Computed values

We ran DFT-PBE on D022 tantalum trialuminide and found that its density of states within about 0.2 eV of the Fermi energy is 0.167 states/eV per atom and its average Fermi velocity is 3.592 10⁵ m/s.
When C5 Pb3 (Cm) is calculated with rev-vdW-DF2, the density of states within about 0.2 eV of the Fermi energy is 0.225 states/eV per atom.
When cobalt monohydride (CoH) (Fm-3m) is calculated with WC, the density of states within about 0.2 eV of the Fermi energy is 0.625 states/eV per atom, the average Fermi velocity is 3.536 10⁵ m/s, the spin polarisation in the vicinity of the Fermi level is -54.97 % and the largest on-site spin moment is 1.183 μB. When CoH (Fm-3m) is measured, the ordered moment is 1.3 μB (powder, for Co).
We ran DFT-PBE on Mo1 S1 Te3 Zr1 (P3m1) (remark: doubtful) and found that its density of states within about 0.2 eV of the Fermi energy is 0.325 states/eV per atom.
When Ge1 Pb6 Sn1 (Amm2) is calculated with DFT-PBEsol (remark: doubtful), the density of states within about 0.2 eV of the Fermi energy is 0.484 states/eV per atom.
We ran DFT-r2SCAN on Nb1 O4 Ru1 (Cmmm) and found that its density of states within about 0.2 eV of the Fermi energy is 0.357 states/eV per atom, its spin polarisation in the vicinity of the Fermi level is -68.20 % and its largest on-site spin moment is 0.959 μB.
When B1 Ga3 Sb4 (P3m1) is calculated with DFT-PBEsol (remark: doubtful), the density of states within about 0.2 eV of the Fermi energy is 0.070 states/eV per atom.
When Al1 Ga1 In2 Sb4 (P3m1) is calculated with DFT (LDA) (remark: doubtful), the density of states within about 0.2 eV of the Fermi energy is 0.029 states/eV per atom.